Crystal	Symmetry	Case	Functional	Remark	Average volume per atom [Å³ per atom]	measured
ordered W0.5Mo0.5O3	Cmm2, orthorhombic	-	PET-OMAD-S (machine-learned potential)	-	14.0	-
Na2HCl	R-3m, rhombohedral	-2.4% biaxial strain parallel to (0001)	PBEsol+D3(BJ)	-	16.7	-
Y2Sc3N5	C2/m, monoclinic	-	PET-MAD-S 1.6 (machine-learned potential)	-	12.7	-
RhNi2	P-3m1, trigonal	-	GGA-PBEsol	-	11.7	-
Ba2CaMoO6	Fm-3m	+3% biaxial strain in the (001) plane	SCAN	-	15.4	unstrained Ba2CaMoO6 (Fm-3m): volume = 14.71 Å³/atom (diffraction)
HfZr3O8	Pmm2	-	MACE-MPA-0+D3(BJ) (machine-learned potential)	-	11.4	-
tetragonal MoO2	-	+2.4% uniaxial strain parallel to [001]	GGA-PBE	-	11.7	unstrained MoO2 (P42/mnm): volume = 11.02 Å³/atom (diffraction)
ordered AlAs0.125P0.125Sb0.75	Amm2, orthorhombic	-	GGA-PBEsol	-	27.2	-
MnFePd3Ni3	Pmm2	+1.6% uniaxial strain along [001]	GGA-PBEsol	-	12.6	-
TaNbN	Cm, monoclinic	-	MACE-MPA-0 (machine-learned potential)	-	13.7	-
Hf4Ni7Ge6	Im-3m, cubic	-	GGA-PBEsol	-	14.1	-
SnZn2O3	P63mc	-	MACE-MPA-0 (machine-learned potential)	-	14.4	-
ZrTi3Si3Ge	Pm	-	PET-OMAD-S (machine-learned potential)	-	15.5	-
Ni3Fe	R-3m, rhombohedral	-	EAM (force field)	-	10.7	Ni3Fe (Pm-3m): volume = 11.14 Å³/atom (diffraction)
tetragonal Mn3Ga	-	-	LDA	doubtful	11.1	-
ordered Mg0.5Zn0.5Si0.5Ge0.5O3	R3, rhombohedral	-0.5% uniaxial strain parallel to [0001]	PET-OMat-S (machine-learned potential)	-	9.7	-
MnCdTe2	P-3m1, trigonal	-	GGA-PBEsol	-	25.2	-
ordered Cd0.125Zn0.875S0.75Te0.25	P3m1, trigonal	+1.5% biaxial strain parallel to (11-20)	Stillinger-Weber (force field)	-	23.1	-
ordered AlP0.25As0.75	R3m, rhombohedral	-	PET-OMat-S+D3(BJ) (machine-learned potential)	-	22.1	-
ordered In0.5Ga0.5P0.5As0.5	Pmm2, orthorhombic	-	GGA-PBE	-	25.0	-
Zr2SiPb	Pmn21, orthorhombic	-	GGA-PBEsol	-	20.6	-
Ta2W3	Fmmm, orthorhombic	-2% uniaxial strain parallel to [100]	PET-OMat-S (machine-learned potential)	-	16.8	-
Tm2Cr5Ni12	R-3m, rhombohedral	-	GGA-PBE	-	12.6	-
In3GaS4	I-42m	-	r²SCAN	-	24.6	-